| Formula | Space group | Case | Theory | Remark | Heat of formation [eV atom⁻¹] | experiment |
|---|---|---|---|---|---|---|
| C15 HfCo$_{2}$ | - | - | optB88-vdW | doubtful: it includes the strain energy of another functional's geometry | -0.4 | formation enthalpy = -118 kJ/mol (by direct synthesis calorimetry) |
| strontium disulfide (SrS$_{2}$) | I4/mmm | - | MACE-MPA-0 (machine-learned potential) | - | -1.3 | - |
| MgAu$_{3}$ | P6$_{3}$/mmc | - | MACE-MPA-0 (machine-learned potential) | - | -0.4 | - |
| K$_{2}$TaNbO$_{6}$ | R3m | - | RPBE | doubtful: it includes the strain energy of another functional's geometry | -2.4 | - |
| zincblende aluminium antimonide | - | - | PET-MAD-S 1.6 (machine-learned potential) | - | -0.3 | formation enthalpy = -50.4 kJ/mol, or -0.261 eV/atom (298 K) |
| Al$_{2}$AsP | R3m | - | DFT-LDA | - | -0.5 | - |
| Mo$_{6}$AlIr | Pm-3 | 1 + 1 superlattice | DFT (PBE) | - | -0.2 | - |
| TaMoS4 | P-6m2 | - | rev-vdW-DF2 | - | -1.1 | - |
| ReO3-type tungstia | - | - | DFT (PBE) | - | -2.1 | formation enthalpy = -843 kJ/mol (ReO3 type) |
| CaMgCd2Cl8 | P21/m | 2 + 2 superlattice | SevenNet-0+D3(BJ) (machine-learned potential) | - | -1.8 | - |
| Mn$_{2}$Cd$_{2}$AsPI$_{2}$ | P3m1 | 1 + 1 superlattice | DFT (PBE) | - | -0.1 | - |
| Ag2InSn | P2/m | 3 + 3 superlattice | DFT (PBE) | doubtful: it includes the strain energy of another functional's geometry | 0.1 | - |
| Li$_{2}$GaSb | Fm-3m | - | DFT (PBE) | - | -0.4 | - |
| MgZnTe$_{2}$ | P3m1 | - | PBE+D3(BJ) | doubtful: it includes the strain energy of another functional's geometry | -0.6 | - |
| thorium nitride chloride (ThNCl) | P4/nmm | - | r²SCAN+SOC | - | -2.4 | - |
| AgAuO | Cmme | - | AM05 | doubtful: it relaxed to a cell whose proportions differ from the given one's by over 8% | 0.0 | - |
| CaAlIn | P-4m2 | 2 + 2 superlattice | DFT (PBEsol) | - | -0.4 | - |
| PdIrCo2Si4 | Pm | 1 + 1 superlattice | DFT (PBE) | - | -0.6 | - |
| InGaSbAs | R3m | - | r2SCAN meta-GGA | doubtful: it includes the strain energy of another functional's geometry | -0.3 | - |
| Ba$_{2}$AgAuBi$_{2}$ | P-3m1 | 2 + 2 superlattice | RPBE | - | -0.8 | - |
| stannic sulfide (SnS$_{2}$) | - | two-dimensional structure | PBE+D3(BJ) | - | -0.5 | - |
| nickelous bromide (NiBr$_{2}$) | - | two-dimensional structure | DFT (PBE) | doubtful: it includes the strain energy of another functional's geometry | -0.5 | - |
| TiVGe2Si2 | P2 | 2 + 2 superlattice | SevenNet-l3i5 (machine-learned potential) | - | -0.4 | - |
| HfZrS2TeSe | P3m1 | 2 + 2 superlattice | optB88-vdW | doubtful: it includes the strain energy of another functional's geometry | -1.5 | - |
| Ni4PtGeSi2 | Pmm2 | 1 + 1 superlattice | DFT (PBE) | - | -0.3 | - |
| MoGeSi | I4mm | - | AM05 | doubtful: it includes the strain energy of another functional's geometry | -0.4 | - |
| MgZnCd2O4 | P-4m2 | 1 + 1 superlattice | DFT (PBE) | doubtful: it includes the strain energy of another functional's geometry | -1.5 | - |
| Sn2Ge2SSe3 | Pm | 2 + 2 superlattice | DFT-LDA | doubtful: it includes the strain energy of another functional's geometry | -0.3 | - |
| ZrTiMo$_{2}$N$_{4}$ | Pmm2 | 2 + 2 superlattice | PET-MAD-S 1.6 (machine-learned potential) | - | -1.1 | - |
| Zr$_{2}$Ta$_{2}$Si$_{3}$Ge | Pm | - | MS2 | doubtful: it includes the strain energy of another functional's geometry | -0.3 | - |
| Cu$_{3}$TeSe | Pmm2 | 3 + 3 superlattice | DFT (PBEsol) | - | -0.1 | - |
| YNiC$_{2}$ | Amm2 | - | DFT (PBEsol) | doubtful: it includes the strain energy of another functional's geometry | -0.4 | - |